Computed values

PBE0@PBE predicts that Ba3Sn2 [P43212] (under uniaxial strain of -1% in the [001] direction) (remark: doubtful: the k-points may have missed a band edge, or a crossing of bands) has a calculated band gap of 1.5 eV. WC gives MnCoPtNi [Pmmm] (under biaxial strain of -2.25% in the (100) plane, other dimensions fixed) a magnetic moment of 1.0 μB per atom. PET-OMAD-S (machine-learned potential) gives pyrite-type SiAs2 [Pa-3] a ΔE_f of 0.0 eV per atom. Experimentally, SiAs2 (Pbam) has a formation enthalpy of -11.1 kJ/mol (298 K, direct synthesis drop calorimetry). HSEsol gives 2H-CuInO2 a calculated smallest direct gap of 2.640 eV.